DFT results

## Ca3In2Al (space group P4/mmm)
BEEF-vdW results
calculated band gap: 0.0 eV

## B3N2P (space group C222), at a pressure of 6 GPa
DFT (PBEsol) results
calculated band gap: 1.1 eV

## CdAl4As4S (space group R3m), (10-10) plane strained biaxially by -1%
r²SCAN0 results
calculated band gap: 3.0 eV

## Na2InGaH4 (space group Amm2), +0.8% uniaxial strain parallel to [001]
DSH results
calculated band gap: 1.9 eV

## SiTe (space group Cmc21)
HSEsol results
calculated band gap: 1.0 eV
experiment: SiTe (amorphous): optical gap = 1.24 eV (mobility edge to mobility edge transition, pump-probe reflectivity)

## BaHfF6 (space group R-3m)
LDA (VWN) results
calculated band gap: 6.8 eV

## Pt2PdSn (space group P4/mmm)
hybrid DFT (HSE06) results
calculated band gap: 0.0 eV

## NbCoGe (space group P4/nmm)
DFT (PBEsol) results
calculated band gap: 0.0 eV

## BaSiF6 (space group R-3m)
r²SCANh results
calculated band gap: 9.7 eV

## BaMgBiF (space group P4/nmm), +2% biaxial strain in the (001) plane, other dimensions held
DFT (r2SCAN) results
calculated band gap: 1.4 eV
experiment: unstrained BaMgBiF (LaOAgS-type (1111) tetragonal, P4/nmm): band gap = 0.9 eV (powder, diffuse reflectance)

## fluorite CaF2, +3.38% shear deformation between [110] and [001]
hybrid DFT (HSE06) results
calculated band gap: 9.3 eV
experiment: unstrained CaF2 (Fm-3m): band gap = 12.1 eV

## Co3Ge (space group I4/mmm)
r²SCAN+rVV10 results
calculated band gap: 0.0 eV

## In4GaAsP4 (space group Imm2)
HISS+SOC results
calculated band gap: 1.5 eV

## Heusler TaRu2Al (space group Fm-3m)
hybrid DFT (HSE06) results
remark: doubtful
calculated band gap: 0.4 eV

## Pt7Cu (space group Fm-3m)
rev-vdW-DF2 results
calculated band gap: 0.0 eV

## CoSi (space group Pnma), -0.5% uniaxial strain parallel to [010]
DFT-LDA results
calculated band gap: 0.0 eV